crystal  space group  case  method  result  experimental value
thortveitite-type In2Ge2O7  -  cobalt-on-germanium substitution, 1 in 8  HISS  calculated widest gap near the Fermi level 3.832 eV; calculated gap between filled and empty levels 3.832 eV; net spin moment of the cell 5 μB; largest spin moment on one atom 3.295 μB  undoped In2Ge2O7 (C2/m): band gap = 4.43 eV
SnGe3SeTe3  Pm  -  r2SCAN0  calculated widest gap near the Fermi level 1.403 eV; calculated gap between filled and empty levels 1.403 eV  -
sulvanite-type Cu3VTe4  P-43m  -  HSE  calculated widest gap near the Fermi level 1.149 eV; calculated gap between filled and empty levels 1.149 eV  -
ScHf2NbO8  I-4  -  HSE  calculated widest gap near the Fermi level 4.782 eV; calculated gap between filled and empty levels 4.782 eV  -
Sr2H3NO6  P-62m  phosphorus-on-nitrogen substitution, 16.7% P  DFT-LDA  calculated widest gap near the Fermi level 2.986 eV; calculated gap between filled and empty levels 2.986 eV  -
thortveitite-type Lu2Si2O7  -  tin-on-lutetium substitution, 1 in 6  HSE  calculated widest gap near the Fermi level 2.934 eV; calculated gap between filled and empty levels 1.294 eV; net spin moment of the cell 1 μB; largest spin moment on one atom 0.258 μB  undoped Lu2Si2O7 (C2/m): optical gap = 7.15 eV (10 K, exciton peak in synchrotron VUV luminescence excitation)
BeCdZnTe3  P3m1  neutral tellurium-on-cadmium antisite, 24-atom cell  HSE  calculated widest gap near the Fermi level 1.140 eV; calculated gap between filled and empty levels 1.140 eV  -
chalcopyrite AgGaS2  I-42d  aluminum-on-gallium substitution, 1 in 16  HSE  calculated widest gap near the Fermi level 2.283 eV; calculated gap between filled and empty levels 2.283 eV  undoped AgGaS2 (chalcopyrite, I-42d): band gap = 2.55 eV